{"formula": "Li5NBr2", "sg": "Immm, No. 71", "xc": "MACE-MPA-0 (machine-learned potential)", "mean atomic volume [A^3/atom]": 17.3}
{"formula": "V2Ni4AlGa5", "sg": "I4/mmm", "xc": "r2SCAN meta-GGA", "mean atomic volume [A^3/atom]": 12.5}
{"formula": "Sn4Ge7Si", "sg": "P3m1, No. 156", "xc": "DFT (PBEsol)", "mean atomic volume [A^3/atom]": 26.3}
{"formula": "Ti2GaC", "sg": "R3m, No. 160", "xc": "HSE12s", "mean atomic volume [A^3/atom]": 13.5}
{"formula": "HfZr2NbN4", "sg": "Pmm2, No. 25", "xc": "DFT-LDA", "mean atomic volume [A^3/atom]": 11.1}
{"formula": "rock-salt cadmium sulfide", "case": "under uniaxial strain of +1% in the [111] direction", "xc": "MACE-MPA-0 (machine-learned potential)", "mean atomic volume [A^3/atom]": 20.9, "experiment": "unstrained CdS (F-43m): volume = 24.81 Å³/atom (diffraction)"}
{"formula": "Ge5C", "sg": "P3m1, No. 156", "xc": "MS-PBEl", "mean atomic volume [A^3/atom]": 19.3}
{"formula": "LaAgCdSb2", "sg": "P3m1, No. 156", "xc": "rev-vdW-DF2", "mean atomic volume [A^3/atom]": 28.4}